When CuTiCl6 [P-1] is calculated with r2SCAN+U+rVV10, the cell volume per atom is 24 Å³ per atom.
When MgSiN2 (Pna21) is measured, the smallest direct gap is 6.35 eV (film, optical transmittance) and the density is 3140 kg/m³, or 3.14 g/cm³ (ceramic, 300 K). We ran hybrid DFT (HSE06) on MgSiN₂ [No. 26] and found that its computed smallest valence-to-conduction band separation at the same k-point is 4.75 eV, its density ρ is 3.17 g/cm^3 and its E_hull (compound itself excluded from the hull) is 73 meV/atom.